First-principles data

Q: What does rev-vdW-DF2 give for Pb1 S1 Se1 Sn1 [Amm2, #38]?
A: The longest Se–neighbour distance in the first coordination sphere is 3.013 Å.

Q: What does PET-OMAD-S (machine-learned potential) give for Al1 Nb4 Te8 [F-43m, #216] (+3% biaxial strain in the (111) plane, other dimensions held)?
A: The ΔE vs. the undeformed cell is 18.22 meV atom⁻¹ and the direction-averaged in-plane stress σ_ip (positive for tension) is 3.503 GPa.

Task: estimate the PBEsol result for Co1 Ge4 Ni1 Pt2 [Pm, #6] (+0.8% uniaxial strain along [100]).
Answer: DOS within ~0.2 eV of E_F 0.354 states/eV per atom, ΔE vs. the undeformed cell 0.410 meV atom⁻¹ and tension-positive uniaxial stress 1.034 GPa

Task: estimate the PBE+D2 result for antiperovskite Fe3AlC.
Answer: magnetization M 0.61 Bohr magnetons per atom

Task: estimate the PBE result for cubic perovskite rubidium trifluorozincate (+1.5% biaxial strain in the (111) plane) (remark: without LO-TO splitting).
Answer: highest Γ-point phonon frequency 317 1/cm

Task: estimate the PBE result for Cd1 Mn1 O2 [R-3m, #166] (+0.75% biaxial strain in the (0001) plane) (remark: not the ground state).
Answer: lattice parameter a 3.289 Å, c-axis length 15.98 Å, mass density 6.634 g/cm³, mean nearest-neighbor separation 2.280 Å, minimum distance from Mn to its nearest neighbors 2.239 Å and longest Mn–neighbour distance in the first coordination sphere 2.239 Å

Q: What does PBE0 give for Mg2ZnO3 [P63/mmc]?
A: The calculated E_g^dir is 5.057 eV.

Task: estimate the PBEsol result for Rh2O3(II)-type indium sesquioxide.
Answer: bulk modulus B_0 174 GPa
Experimentally, In2O3 (Ia-3) has a bulk modulus of 184 GPa (powder, synchrotron XRD in diamond anvil cell at room temperature).

Q: What does PET-MAD-S 1.6 (machine-learned potential) give for niobium digermanide (NbGe2) [I4/mmm, #139]?
A: The isotropic shear modulus μ (Hill approximation) is 132.7 GPa, the Young's modulus (Voigt–Reuss–Hill average) is 299.3 GPa, the elastic stiffness coefficient c11 is 245.0 GPa, the elastic stiffness coefficient c12 is 82.39 GPa, the elastic stiffness coefficient c13 is 49.78 GPa and the elastic stiffness coefficient c33 is 358.2 GPa.

Task: estimate the WC result for Al1 Ga1 S3 [Cm, #8] (remark: doubtful: it includes the strain energy of another functional's geometry).
Answer: ΔH_f -0.85 eV atom⁻¹

Task: estimate the GFN1-xTB (tight binding) result for N8 Si5 Zr1 [I-4, #82] (on the lattice of GeSi5N8) (remark: without LO-TO splitting).
Answer: highest Γ-point phonon frequency 887 1/cm

Task: estimate the LDA result for SrCaTiSnO6 [Pmm2].
Answer: mean atomic volume 12.2 Å³ per atom

Task: estimate the LDA result for Re1 S4 Se4 Ti3 [P-6m2, #187] (on the lattice of Mo3ReS4Se4).
Answer: magnetization M 0.02 Bohr magnetons per atom

Q: What does PBE give for K1 O6 Sc1 Sn2 [Amm2, #38]?
A: The ΔH_f is -1.93 eV atom⁻¹.

Task: estimate the r2SCAN result for niobium monophosphide (NbP) [P6_3/mmc, #194].
Answer: bulk modulus B_0 190 GPa
In the lab, NbP (I41md) shows a bulk modulus of 207 GPa (synchrotron XRD in a diamond anvil cell).

Task: estimate the r2SCAN result for WSnS4 [P-6m2] (remark: doubtful: the gap is so narrow that the bands may be crossed or inverted).
Answer: calculated E_g 0.13 eV

Q: What does PBEsol give for Pb4 S3 Se1 [R-3m, #166] (-2% biaxial strain in the (0001) plane)?
A: The out-of-plane strain normal to (0001) is 2.185 %.

Q: What does PBEsol give for lanthanum zirconium oxide (La2Zr2O7) [Cmc2_1, #36]?
A: The mass density is 5.923 g/cm³, the mean nearest-neighbor separation is 2.117 Å, the lattice parameter a is 4.054 Å, the unit-cell parameter b is 27.52 Å, the c-axis length is 5.752 Å and the mean radius of the first coordination shell around the zirconium site is 2.075 Å.
When La2Zr2O7 (pyrochlore, Fd-3m) is measured, the density is 6.0941 g/cm³ (ceramic, theoretical density from XRD cell, X-ray lattice parameter).

Task: estimate the MS2 result for Nb8N5 [P4/mmm].
Answer: DOS within ~0.4 eV of E_F 0.549 states/eV per atom

Q: What does LDA give for Mn2 Ti1 [P6_3/mmc, #194] (on the lattice of HfMn2)?
A: The DOS within ~0.4 eV of E_F is 1.387 states/eV per atom.

Task: estimate the CHGNet 0.3.0 (machine-learned potential) result for Cd1 S3 Zn2 [P3m1, #156].
Answer: mean atomic volume 22.2 Å³ per atom

Q: What does r2SCAN give for ilmenite-type MnGeO3 [R-3] (-3.6% uniaxial strain along [0001])?
A: The magnetization M is 0.00 Bohr magnetons per atom.

Task: estimate the PBEsol+U result for Bi2 Fe1 O6 Sc1 [R3, #146].
Answer: hole effective mass (harmonic mean over directions) 1.375 mₑ and maximum local spin moment 4.194 Bohr magnetons

Q: What does PBEsol give for BaMg2PAs [P4mm]?
A: The hole effective mass (harmonic mean over directions) is 0.495 mₑ.